Computed values

RuSbS (P2_1/c, no. 14), +0.75% uniaxial strain along [010]
functional: GLLB-SC
remark: doubtful
directionally averaged hole effective mass (harmonic mean): 0.612 m₀

CoV2RuO6 (R3)
functional: DFT (r2SCAN)
remark: doubtful
formation energy: -1.97 eV/atom

AuCu3-type ScIn3, -2.4% uniaxial strain along [111]
functional: PET-OMat-S (machine-learned potential)
min. optical phonon freq. at Γ (imag. as negative): 84.41 cm-1

AgCu4NiSn2 (Pm, no. 6), -0.8% biaxial strain in the (010) plane
functional: DFT-PBEsol
density of states N(E) averaged over approximately EF ± 0.2 eV: 0.339 states/eV per atom
E(ε) − E(0): 1.055 meV per atom
mean biaxial stress (tension positive): -1.318 GPa

CuAu-ordered Ga0.5Al0.5As
functional: PW91
volume per atom: 23.7 Å3/atom

Ga5AlAs6 (Cm), +1.5% biaxial strain in the (001) plane
functional: DFT-PBE
E(ε) − E(0): 4.667 meV per atom
mean biaxial stress (tension positive): 2.039 GPa

CuTaS3 (Pnma), -2% biaxial strain in the (001) plane
functional: r2SCAN0
remark: doubtful: the step to a band edge, which was taken from another method's bands, may not hold here
theoretical min. direct gap: 1.831 eV
measured: CuTaS3 (Pnma): optical gap = 1.0 eV (roughly, at an unstated temperature, by diffuse reflectance, on a powder)

HfSnS4 (P-3m1, no. 164), -0.8% biaxial strain in the (0001) plane
functional: DFT (r2SCAN)
theoretical bandgap: 1.23 eV

TiHfCN (Cm, no. 8), +1.5% uniaxial strain along [010]
functional: DFT-PBEsol
longest Ti–neighbour distance in the first coordination sphere: 2.240 Å
average transverse strain: -0.316 %

BiSb3Se2Te4, 2D form, -0.5% uniaxial strain along a shortest lattice vector
functional: DFT-PBEsol
transverse in-plane strain ε_trans: 0.111 %

Hf2Ti2VSi3 (Pm, no. 6), +1.5% biaxial strain in the (010) plane
functional: DFT-PBE
lattice parameter a: 5.288 Å
lattice parameter b: 3.645 Å
lattice constant c: 6.965 Å
density: 7.275 g/cc
mean nearest-neighbour distance: 2.553 Å
smallest first-neighbour distance of hafnium: 2.696 Å

In2GaP3 (I-4m2), on the lattice of In2GaAs3
functional: PET-OMat-S+D3(BJ) (machine-learned potential)
remark: doubtful: a control may not isolate what it is meant to, or may not be quite as described
second-order elastic constant C44: 41.69 GPa

ordered PdSe1.5S0.5 (Pc, no. 7)
functional: DFT (LDA)
remark: doubtful: it includes the strain energy of another functional's geometry
formation energy: -0.29 eV/atom

AlB2-type NbB2 (P6/mmm)
functional: DFT (r2SCAN)
density: 6.871 g/cc
mean nearest-neighbour distance: 2.008 Å
lattice parameter a: 3.103 Å
lattice constant c: 3.320 Å
⟨d⟩ from the Nb site to its 12 NNs: 2.442 Å
measured: density = 6.8 g/cm³ (hexagonal, 298 K), a = 3.089, c = 3.3 Å (ε, AlB2 type)

HfW2Mo3N6 (P-3m1), at 4 GPa
functional: PET-OMat-S (machine-learned potential)
volume per atom: 10.3 Å3/atom

ordered Zr0.5Ti0.5Si2 (F222, no. 22), +3% shear strain between [100] and [010]
functional: PET-MAD-S 1.6 (machine-learned potential)
E(ε) − E(0): 2.869 meV per atom
shear stress: 2.056 GPa

WNbO4 (P2_1/c, no. 14)
functional: DFT-PBE
density of states N(E) averaged over approximately EF ± 0.4 eV: 0.441 states/eV per atom

TaSe2 (R-3m, no. 166), on the lattice of TaS2
functional: DFT (LDA)
density of states N(E) averaged over approximately EF ± 0.2 eV: 0.494 states/eV per atom
mean magnitude of the group velocity on the Fermi surface: 5.945 10⁵ m/s

LiBiTeO6 (Imma, no. 74)
functional: DFT-PBEsol
theoretical min. direct gap: 0.397 eV

LiAgGa2 (Fm-3m, no. 225)
functional: DFT-PBEsol
remark: without LO-TO splitting
maximum zone-center phonon frequency (no LO-TO splitting): 298 cm-1

Bi3SbSe3Te3, 2D form
functional: DFT (LDA)
EA: 5.20 eV

Ga3P2As (I-4m2, no. 119), on the lattice of In3P2As
functional: GFN1-xTB (tight binding)
second-order elastic constant C44: 27.96 GPa
VRH Poisson's ratio: 0.148
longitudinal wave velocity of the polycrystalline aggregate: 4.197 km s⁻¹
vt (polycrystal): 2.697 km s⁻¹
Debye temperature (elastic): 293.8 K

ordered W0.5Mo0.5Te2 (Pmn2_1, no. 31), +1% biaxial strain in the (001) plane
functional: optB88-vdW
remark: doubtful: the cells may differ in a second way, such as a distortion that only some of them made, so their differences needn't come from the stated change
density of states N(E) averaged over approximately EF ± 0.4 eV: 0.339 states/eV per atom

LiRh3 (Imm2, no. 44), -1.6% biaxial strain in the (100) plane
functional: DFT-PBE
volume per atom: 13.3 Å3/atom